Calculated properties

CuPt-ordered Ga₀.₅Al₀.₅As, (11-20) facet, 10.0 Å thin film; HSE; ionization energy 5.55 eV
aluminium trichloride, isolated sheet; DFT-LDA; ionization energy 8.09 eV
LiNbO3-type lithium metatantalate, (11-20) facet, 10.4 Å thin film; HSE; ionization energy 7.91 eV
MoTe2, sheet; HSE06@PBE; ionization energy 4.94 eV
ordered WS₁.₅Te₀.₅ (Pmc2₁), isolated sheet, 2-layer stack; vdW-DF-C09 (remark: doubtful); ionization energy 4.04 eV
Ca₄O₅Zn (I4/m), (110) facet, 10.6 Å thin film; GGA-PBE; ionization energy 3.63 eV
wurtzite zinc monoselenide (P6₃mc), (10-10) facet, 14.0 Å thin film; GGA-PBEsol; ionization energy 5.71 eV; vs observed: ZnSe (F-43m): ionisation energy 6.82 eV (vacuum-cleaved surface)
aluminium nitride, thin film exposing the (11-20) face, around 8 angstroms thick, outermost aluminum swapped out for indium; GGA-PBE; ionization energy 4.89 eV
ScInN2 (R-3m), (10-10) surface, 3.7 Å film; WC; ionization energy 4.31 eV
Al₂B₂N₃P (Cm), (010) facet, 4.0 Å thin film; GGA-PBE; ionization energy 5.07 eV
1T-hafnium(IV) sulfide, isolated sheet, 2-layer stack; HSE; ionization energy 6.89 eV
MoS₅SeW₂, Va(S)⁰ center (site 3 of 5) in a sheet, 27-site supercell; revPBE (remark: doubtful); ionization energy 5.47 eV
β-gallium sesquioxide (C2/m), (100) facet, 17.9 Å thin film; HSE06@PBE; ionization energy 8.39 eV
HfZr4O10 (I4/m), (100) surface, 8.0 Å film; GGA-PBEsol; ionization energy 4.08 eV
plumbous iodide (Cmce), isolated sheet, 4-layer stack; HSE06@PBE; ionization energy 6.55 eV
WAlN2 (P3m1), (11-20) surface, 5.9 Å film; GGA-PBEsol; ionization energy 3.89 eV
β-Sn3N4 (P63/m), (0001) surface, 8.7 Å film; r²SCAN; ionization energy 5.91 eV; vs observed: Sn3N4 (Fd-3m): ionisation energy 5.9 eV (film)
AlGaO₃ (R-3), (0001) facet, 4.4 Å thin film; GGA-PBEsol; ionization energy 5.94 eV
TiSnS4 (Imma), (110) surface, 10.2 Å film; rSCAN; ionization energy 6.58 eV
sodium hexafluorobismuthate (Fm-3m), (001) facet, 8.6 Å thin film; GGA-PBEsol; ionization energy 10.03 eV
ordered Si₀.₅Ge₀.₅ (Pmma), (100) facet, slab thickness 4.0 Å, H-passivated; revPBE; ionization energy 4.98 eV
wurtzite magnesium telluride, (10-10) facet, 16.0 Å thin film; GGA-PBEsol; ionization energy 5.95 eV
ordered MoS₁.₅Se₀.₅ (Cm), isolated sheet, 1-layer slab; r²SCAN (remark: doubtful); ionization energy 5.77 eV
Sn2SiGe3 (P3m1), (11-20) surface, 4.2 Å film, hydrogen-capped; PBE+D3; ionization energy 4.68 eV
Au2O3 (Fdd2), (010) surface, 9.7 Å film; GGA-PBE; ionization energy 6.54 eV
BiSb₃Se₂Te₄ (Cm), isolated sheet, 1-layer slab; PBEsol+D3(BJ); ionization energy 5.05 eV
ordered Hf₀.₅Zr₀.₅O₂ (Pmmn), (100) facet, 7.2 Å thin film; GGA-PBE; ionization energy 5.94 eV
ordered In₀.₄Ga₀.₄Al₀.₂P (Imm2), (010) facet, 4.0 Å thin film; GGA-PBEsol; ionization energy 5.41 eV
GeSnO4 (Cmmm), (010) surface, 10.0 Å film; DFT-LDA; ionization energy 7.51 eV
α-germanium(II) selenide (Pnma), isolated sheet, 4-layer stack; SCAN; ionization energy 4.74 eV; vs observed: GeSe (orthorhombic layered, Pnma): ionisation energy 5.48 eV (XPS)
Mg₂OS (P4/mmm), (110) facet, 14.6 Å thin film; PBE0@PBE; ionization energy 7.24 eV
BaAlSiH (P3m1), (11-20) surface, 8.6 Å film; GGA-PBEsol; ionization energy 3.75 eV